vdW-DF3-opt1 gives La2PtAuGa4Al8 (I4/mmm, tetragonal) a volume of 19.1 Å³ per atom.
PBEsol predicts that GaTaO4 (Cmmm) has a volume of 10.9 Å³ per atom.
PBEsol gives BeAg2SnSe4 (I-42m, tetragonal) a volume of 23.8 Å³ per atom.
r2SCAN gives Y2SnTe4 (P1, triclinic) (P1 configuration) a volume of 35.5 Å³ per atom.
LDA predicts that Ag5Pt4Ni (Pmmm, orthorhombic) has a volume of 14.9 Å³ per atom.
r2SCAN+rVV10 predicts that SnTiTe4 (P2/m, monoclinic) has a volume of 30.5 Å³ per atom.
PET-OMat-S+D3(BJ) (machine-learned potential) gives ordered Sn0.375Ge0.3125Si0.3125 (P3m1, trigonal) ((0001) plane strained biaxially by +2%) a volume of 27.4 Å³ per atom.
r2SCAN predicts that dimanganese boride (I4/mcm, tetragonal) (-3% axial strain in the [100] direction) has a volume of 8.5 Å³ per atom. Experimentally, unstrained Mn2B (I4/mcm) has a volume of 9.29 Å³/atom (diffraction).
PBEsol gives beta-silver orthovanadate a volume of 14.8 Å³ per atom. Experimentally, Ag3VO4 (C2/c) has a volume of 14.58 Å³/atom (100 K, diffraction).
HSE06 gives SrRuFeO6 (P-31c, trigonal) ((0001) plane strained biaxially by -4.5%) a volume of 12.4 Å³ per atom.
SevenNet-0 (machine-learned potential) predicts that CdSc2HfO6 (P-6m2, hexagonal) has a volume of 13.6 Å³ per atom.
PBEsol predicts that Hg2Zn3Se2STe2 (P1, triclinic) (46% unlike-species pairs, Cm ordering) has a volume of 26.2 Å³ per atom.
r2SCAN predicts that CsRb2AsO4 (I-42m) has a volume of 22.1 Å³ per atom.
PET-OMat-S (machine-learned potential) gives Nb2WMo4 (Fmm2, orthorhombic) a volume of 16.5 Å³ per atom.
PBEsol gives Ti4ZnRh (P4/nmm) a volume of 15.3 Å³ per atom.
HISS gives ScRhSnAl4 (P4/mmm, tetragonal) ((100) plane strained biaxially by -1%) a volume of 17.4 Å³ per atom.